| Compound | Space group | Case | lab value | Method | Remark | Calculated energy band gap [eV] |
|---|---|---|---|---|---|---|
| orthorhombic HFeS₂ | Cmcm | - | - | LDA | doubtful | 0.00 |
| monoclinic MnBr₂ | C2/m | +4.5% shear deformation between [010] and [001] | MnBr2 (P-3m1): band gap = 4.4 eV (film, 1 layer, 1.7 K, scanning tunnelling spectroscopy) | HSEsol | - | 4.30 |
| tetragonal ZrHfSi₂O₈ | I4̄ | - | - | PW91 | - | 4.26 |
| monoclinic VTaTiSi₆ | P2 | biaxial ε∥ = +2%, (100) plane | - | PBEsol | - | 0.00 |